First-principles data

2H-germanium, under biaxial strain of +2.4% in the (10-10) plane by PET-OMat-S (machine-learned potential) → average volume per atom 24.9 Å³/atom [experimental value: unstrained Ge (Fd-3m): volume = 22.64 Å³/atom (298 K, diffraction)]
Eu2SnTiO6 (P4/mmm) by MACE-MPA-0 (machine-learned potential) → c44 84.00 GPa
Ti2AgCu (P4mm) by EAM (force field) (remark: doubtful: it relaxed to a cell whose proportions differ from the given one's by over 8%) → minimum optical phonon frequency ω_min at the Γ point (imaginary modes negative) 128.7 1/cm
BaGa2B2 (I4/mmm) by MS2 → calculated E_gap 0.00 eV
tungsten disulfide (WS2), sheet by MACE-MPA-0 (machine-learned potential) (remark: without LO-TO splitting) → highest Γ-point phonon frequency 421 1/cm
Cu4SbAs (P4mm), +2% uniaxial strain along [100] by PET-OMAD-S (machine-learned potential) → total energy per atom referenced to zero strain 1.818 meV atom⁻¹, axial stress under uniaxial loading (tensile positive) 2.007 GPa
ordered W0.5Mo0.5SeTe (P-6m2), +1.5% axial strain in the [1-100] direction by rVV10 → minimum optical phonon frequency ω_min at the Γ point (imaginary modes negative) 21.18 1/cm
TaBiV2O10 (Pm) by DFT-PBE → ΔEf -1.96 eV atom⁻¹
Ru4Pb3Si (R3) by LAK → ΔEf 0.33 eV atom⁻¹
NbW2MoS8 (P3m1), -0.8% biaxial strain in the (0001) plane by GFN1-xTB (tight binding) → D(E) averaged from about 0.4 eV below to about 0.4 eV above EF 0.256 states/eV per atom, total energy per atom referenced to zero strain 1.280 meV atom⁻¹, average in-plane normal stress (+ tensile, − compressive) -1.635 GPa
rutile (titanium dioxide), under biaxial strain of +0.5% in the (001) plane by DFT-PBEsol → calculated E_gap 1.84 eV [experimental value: unstrained TiO2 (rutile, P42/mnm): band gap = 3.0 eV (bulk)]
Zn6Se5Te (P3m1) by DFT-r2SCAN → average volume per atom 23.7 Å³/atom